Simulation summary

vdW-DF2 predicts that cubic Ni₄PdTi (F4̄3m) (+2.4% [001] uniaxial strain, lateral dimensions fixed) has a calculated electronic band gap of 0.0 eV. PBEsol0 predicts that C14H12Br4 (P-1) (at 1.5 GPa) has a calculated lowest direct band-gap energy E_dir of 4.186 eV. When ZnSiO3 (C2/c) is measured, the volume is 11.05 Å³/atom (diffraction). PBEsol gives ZnSiO3 (R3c) a cell volume per atom of 8 Å^3/atom. PBEsol+DMFT predicts that tetragonal FeCuPb₂O₃S (P4/nmm) has a largest local d moment surviving at long times in the paramagnet of 4.648 μ_B and a largest instantaneous d-shell magnetic moment of 4.681 μ_B. PBEsol predicts that rhombohedral Hg₅Cd₂S₇ (R3m) has a calculated electronic band gap of 0.0 eV. r2SCAN predicts that cubic CrCs₂Br₆ (Fm3̄m) (+3% uniaxial deformation along [110]) has a net magnetization of 0.3 Bohr magnetons per atom. HSE03 predicts that hexagonal GaIr₃Ge₂ (P6/mmm) has a mean density of states in a window of roughly ±0.2 eV centred on E_F of 0.312 states/eV per atom. PBEsol+DMFT gives rhombohedral CuScO₃ (R3̄c) (constrained to the GdCuO₃ lattice) a largest local d moment surviving at long times in the paramagnet of 0.171 μ_B, a largest instantaneous d-shell magnetic moment of 0.958 μ_B and a mass enhancement m*/m of 1.422. LDA predicts that Ni2Ge (P63/mmc) (+0.8% uniaxial strain along [11-20]) has a calculated electronic band gap of 0.0 eV. SevenNet-0+D3(BJ) (machine-learned potential) predicts that tetragonal CrNa₃O₈ (I4̄2m) (remark: without LO-TO splitting) has a highest phonon wavenumber at q = 0 (without LO–TO splitting) of 916 1/cm. Experimentally, unstrained GeSe2 (amorphous) has an optical gap of 2.25 eV. PBEsol predicts that tetragonal germanium diselenide (I4̄2d) (+1.6% biaxial strain parallel to (001)) has a calculated electronic band gap of 1.4 eV. r2SCAN gives tetragonal Pd₇Ta (I4/mmm) (-1.5% biaxial strain parallel to (110)) a cell volume per atom of 15 Å^3/atom. PBEsol predicts that CuMoO4-III (P-1) (-1% biaxial strain in the (001) plane) has a calculated electronic band gap of 0.0 eV. mBEEF predicts that rhombohedral Sn₈AuPt₃ (R3̄) (under 4.5 GPa pressure) has a mean density of states in a window of roughly ±0.4 eV centred on E_F of 0.465 states/eV per atom. SCAN0 gives trigonal LuYN₂ (P3̄m1) (+2.4% biaxial strain parallel to (0001)) a calculated electronic band gap of 1.9 eV. r²SCANh gives monoclinic PtHf₃S₂Se₆ (P2/m) a calculated lowest direct band-gap energy E_dir of 1.080 eV. v2-sregTM predicts that trigonal Ni₅Ir₂Fe₃ (P3m1) has a net magnetization of 1.1 Bohr magnetons per atom. HSE06 predicts that trigonal Ti₃Sn₃C₄Ge₂ (P3m1) (under 1 GPa pressure) has a calculated electronic band gap of 0.0 eV. LDA predicts that cubic BiAgSrBa (F4̄3m) (+1% biaxial strain parallel to (111)) has a calculated electronic band gap of 0.0 eV. r2SCAN gives W3MoO12 (Pmmm) (+1.6% biaxial strain in the (010) plane) a cell volume per atom of 14 Å^3/atom. PBEsol gives Ca3CuN2O (P4/mmm) (+3% uniaxial strain along [001], other dimensions held) a mean density of states in a window of roughly ±0.2 eV centred on E_F of 0.540 states/eV per atom, a total energy per atom referenced to zero strain of 8.963 meV per atom and a stress along the uniaxial loading direction (positive for tension) of 6.171 GPa. PBEsol predicts that hexagonal GaPbNb₄C₂ (P6̄m2) has a mean density of states in a window of roughly ±0.2 eV centred on E_F of 0.455 states/eV per atom. r2SCAN predicts that tetragonal CoPd₂Re (I4/mmm) has a C13 of 205.1 GPa, a C33 of 398.9 GPa, a C44 of 159.8 GPa, an isotropic Poisson ratio (VRH) of 0.316, a polycrystalline longitudinal sound velocity of 5.479 km/s and a transverse sound velocity v_t of the polycrystalline aggregate of 2.840 km/s. MS-PBEl predicts that LaFeIrGa2 (I-4m2) has a net magnetization of 0.5 Bohr magnetons per atom.